DFT results

K4Dy3BiS8 (space group R-3m) / HSE06 hybrid DFT (remark: 4f levels left out) / calculated bandgap energy: 3.2 eV
K3Na2AlGe2S8 (space group C2) / HSE06 hybrid DFT / calculated bandgap energy: 3.8 eV
Ca5P8 (space group C2/m, no. 12) / HSE06 hybrid DFT / calculated bandgap energy: 1.9 eV
BeZnO2 (space group P-4m2, no. 115) / r2SCAN meta-GGA / calculated bandgap energy: 3.0 eV
Co4Si3O12 (space group I-42d, no. 122) / HSE06 hybrid DFT / calculated bandgap energy: 3.9 eV
CsSrH3 (space group Pm-3m) / r2SCAN meta-GGA / calculated bandgap energy: 3.3 eV
ReSm6O12 (space group P21/c, no. 14) / HSE06 hybrid DFT (remark: 4f levels left out) / calculated bandgap energy: 2.2 eV
InGeTaO6 (space group P42nm, no. 102) / DD-r²SCANH with spin-orbit coupling / calculated bandgap energy: 5.2 eV
PbPtAc (space group P-6m2, no. 187) / r²SCAN+rVV10 / calculated bandgap energy: 0.0 eV
Cd3HgSb3As2P3 (space group P21, no. 4) / HSE06 hybrid DFT / calculated bandgap energy: 1.1 eV
SiC3 (space group F-43m, no. 216) / GW (G₀W₀@r²SCAN) / calculated bandgap energy: 2.1 eV
TeSeO4 (space group P42/n, no. 86) / HSE06+D3 / calculated bandgap energy: 4.0 eV
Ru3Hf3As2P (space group P-62m, no. 189) / r2SCAN meta-GGA / calculated bandgap energy: 0.0 eV
MgMo2O7 (magnesium dimolybdate) (space group P21/c, no. 14) / HSE06 hybrid DFT / calculated bandgap energy: 5.3 eV
Sr6Ge5N2 (space group Pmmn, no. 59) / r²SCAN+rVV10 / calculated bandgap energy: 0.0 eV
La2MgTiO6 (space group P21/c) / HSE06 hybrid DFT / calculated bandgap energy: 4.9 eV
GeSi3C4 (space group I-42m, no. 121) / DD-RSH-CAM with spin-orbit coupling / calculated bandgap energy: 2.5 eV
WTiO5 (space group P21/c, no. 14) / HSE06 hybrid DFT / calculated bandgap energy: 3.9 eV
ScYK2O4 (space group R-3m, no. 166) / an optimally tuned hybrid with spin-orbit coupling / calculated bandgap energy: 6.4 eV
Zn3InNS3 (space group R3m) / HSE06 hybrid DFT / calculated bandgap energy: 1.6 eV
InPS (space group Pnma, no. 62) / HSE06 hybrid DFT / calculated bandgap energy: 1.2 eV
CrMo2B6P12 (space group P-62m, no. 189) / HSE06 hybrid DFT / calculated bandgap energy: 0.8 eV
β-potassium bismuth disulfide / HSE06 hybrid DFT / calculated bandgap energy: 2.1 eV [experiment: band gap 1.55 eV (powder, diffuse reflectance)]
Sn2Th3S3 (space group I4/mmm, no. 139) / r²SCAN+rVV10 / calculated bandgap energy: 0.0 eV
ScAsS3 (space group R-3, no. 148) / vdW-DF-cx / calculated bandgap energy: 0.8 eV
RuFe2Te6 (space group P-31m, no. 162) / GGA-PBEsol / calculated bandgap energy: 0.3 eV
Si2As11 (space group P2/m, no. 10) / HSE06 hybrid DFT / calculated bandgap energy: 0.7 eV
Al3In2As5 (space group Imm2, no. 44) / r²SCANh / calculated bandgap energy: 1.9 eV
ZrScAcBaO6 (space group P1, no. 1) / HSE06 hybrid DFT / calculated bandgap energy: 5.5 eV
WRbSbO6 (space group P4122, no. 91) / HSE06 hybrid DFT / calculated bandgap energy: 4.1 eV
Nb3PaO10 (space group P6/mmm, no. 191) / r²SCAN+rVV10 / calculated bandgap energy: 2.0 eV
Mo2HgTe4 (space group P-3m1, no. 164) / HSE06 hybrid DFT / calculated bandgap energy: 1.4 eV